First-principles data

* Ca₂AgGaTe₄ in I4̄2m: HSE06 calculated E_gap 2.10 eV
* TlTaF₆ in R3̄m: evGW@r2SCAN calculated E_gap 10.12 eV
* YAgZn in P-6m2: HSE06 calculated E_gap 0.00 eV
* alpha-SnS in Pnma, -0.75% biaxial strain in the (001) plane: HSE06 calculated E_gap 1.30 eV [expt.: unstrained SnS (Pnma): band gap = 1.06 eV (single crystal, XPS and inverse photoemission)]
* InGa₃TeSe₃ in Cm: r2SCAN+D3(BJ) calculated E_gap 0.95 eV
* GaInB₃As₅ in Cm: HSE06 calculated E_gap 0.87 eV
* CdZn₅Se₆ in P3m1: DD-PBE0 calculated E_gap 1.99 eV [expt.: CdZn5Se6 (alloy, F-43m): band gap = 2.43 eV (295 K, free-exciton photoluminescence)]
* 3R-molybdenum(IV) selenide: HSE06+D3(BJ) calculated E_gap 1.38 eV [expt.: MoSe2 (R3m): optical gap = 1.54 eV (nanostructure, 1 layer, photoluminescence)]
* Cu₂HgTiS₄ in I4̄2m: DD-RSH-CAM+SOC calculated E_gap 1.60 eV
* Cd₃Se₂Te in I4̄m2: PBEsol calculated E_gap 0.39 eV
* tetragonal tungstic oxide in P4/nmm: MS-PBEl calculated E_gap 0.69 eV [expt.: WO3 (monoclinic, P21/c): band gap = 2.79 eV (powder, sheet-like crystals with predominant {002} facets)]
* tin(IV) selenide in Fd3̄m: HSE06 calculated E_gap 1.10 eV [expt.: SnSe2 (1T layered hexagonal (trigonal), P-3m1): band gap = 1.21 eV (77.6 K, scanning tunneling spectroscopy)]
* Na2GaAlO4 in I-4: M06 calculated E_gap 6.09 eV
* SrPb₂Br₅Cl in Cm: AM05 calculated E_gap 3.39 eV
* RuNi₂Cu in P6̄m2, -2.25% uniaxial strain along [1-100]: HSE06 calculated E_gap 0.00 eV
* KRhS₂ in R3̄m, on the lattice of AgRhS2: r2SCAN calculated E_gap 0.20 eV